With DFT (PBEsol), we obtain for Ta3Mo2Rh [P4/mmm] a mean density of states in a window of roughly ±0.2 eV centred on E_F of 0.666 states/eV per atom, an isotropic shear modulus μ (Hill approximation) of 78.44 GPa, a Young's modulus (Voigt–Reuss–Hill average) of 212.9 GPa, a C11 of 389.6 GPa, a C12 of 200.9 GPa and a C13 of 160.4 GPa.
With DFT (PBEsol), we obtain for C3NNb6 [#146] a mean density of states in a window of roughly ±0.2 eV centred on E_F of 0.535 states/eV per atom, an isotropic shear modulus μ (Hill approximation) of 126.5 GPa, a Young's modulus (Voigt–Reuss–Hill average) of 329.6 GPa, a C11 of 454.9 GPa, a C12 of 169.3 GPa and a C13 of 205.7 GPa.
Calculations on SrMgCdN2 [I4mm] with hybrid DFT (HSE06) yield a computed min. direct gap of 0.879 eV.
Calculations on AuBaSi [#51] with DFT (PBEsol) yield a shear sound speed (polycrystalline) of 1.830 km/s and a Debye temperature from elastic constants of 205.3 K.
With DFT (r2SCAN), we obtain for Ba3OS2 [P-3m1] (+1.6% uniaxial strain along [1-100]) (remark: without LO-TO splitting) a highest optical phonon frequency at Γ of 298 cm⁻¹.
Calculations on Ba3Hf2O7 [#139] ((100)-plane biaxial strain: +0.75%) with PET-OMat-S (machine-learned potential) yield a volume per atom of 16.3 Å³/atom.
Calculations on Ge2SSe3Sn2 [#6] with PBE0 yield a computed E_g of 1.59 eV.
With hybrid DFT (HSE06), we obtain for Ge5Si3W4 [#44] (at 15 GPa) a volume per atom of 13.5 Å³/atom.
With DFT (LDA), we obtain for Sn3SSe5 [R3] (remark: doubtful: it includes the strain energy of another functional's geometry) a ΔH_f of -0.36 eV atom⁻¹.
Calculations on AsCa4ClSSe [#119] (under uniaxial strain of -1% in the [100] direction) with DFT (r2SCAN) yield an E(ε) − E(0) of 0.903 meV/atom and a uniaxial stress (tension positive) of -1.169 GPa.
As measured, NNbO (P21/c) has a band gap of 2.1 eV (film). Calculations on baddeleyite-type NNbO [#14] ((010) biaxial strain, ε_∥ = +1.5%, ε_⊥ = 0) with DSH yield a computed min. direct gap of 3.201 eV.
Calculations on AlInO3 [#36] with SevenNet-l3i5+D3(BJ) (machine-learned potential) (remark: without LO-TO splitting) yield a highest optical phonon frequency at Γ of 783 cm⁻¹.
With AM05, we obtain for IrIn6 [P4/mmm] (+3% biaxial strain in the (110) plane) a mean density of states in a window of roughly ±0.2 eV centred on E_F of 0.487 states/eV per atom.
With r2SCAN+D3(BJ)-ATM, we obtain for AsO4Ta [#8] a computed E_g of 2.83 eV.
With DFT (PBEsol), we obtain for Mo2Ti3 [#166] ((0001)-plane biaxial strain: +2%) (remark: without LO-TO splitting) a highest optical phonon frequency at Γ of 248 cm⁻¹.
With PET-OMAD-S (machine-learned potential), we obtain for cubic titanium trialuminide (under uniaxial strain of +1% in the [110] direction) a volume per atom of 15.5 Å³/atom.
Calculations on KMg4P3 [#166] with mTASK yield a reciprocal of the direction-averaged inverse hole effective mass of 0.602 m_0.
With DFT (PBEsol), we obtain for MgScZnGa [Pmmm] a volume per atom of 17.7 Å³/atom.
Calculations on CrRh2 [Immm] (on the lattice of MoRh2) with DFT (PBEsol) yield a mean density of states in a window of roughly ±0.2 eV centred on E_F of 1.423 states/eV per atom, a Fermi velocity averaged over the Fermi surface of 3.002 10⁵ m/s, a spin polarization ratio near the Fermi energy of 2.96 % and a largest local magnetic moment (spin contribution) of 0.267 μ_B.
Calculations on BrClNb [#156] with rVV10 (remark: doubtful: the cells may be in different spin or electronic states, so their differences needn't come from the stated change; without LO-TO splitting) yield a highest optical phonon frequency at Γ of 286 cm⁻¹.
With hybrid DFT (HSE06), we obtain for RuTi2Zn [#123] a compression modulus of 172 GPa.
Calculations on In2SSn [#122] ((001)-plane biaxial strain: +0.75%) with DFT (r2SCAN) (remark: without LO-TO splitting) yield a highest optical phonon frequency at Γ of 222 cm⁻¹.
With MACE-MPA-0 (machine-learned potential), we obtain for Au2AgCoIn2 [C2] (remark: not the ground state) a volume per atom of 19.0 Å³/atom.
With hybrid DFT (HSE06), we obtain for BaGeF6 [R-3] a conduction-band effective mass of 0.60 m_0.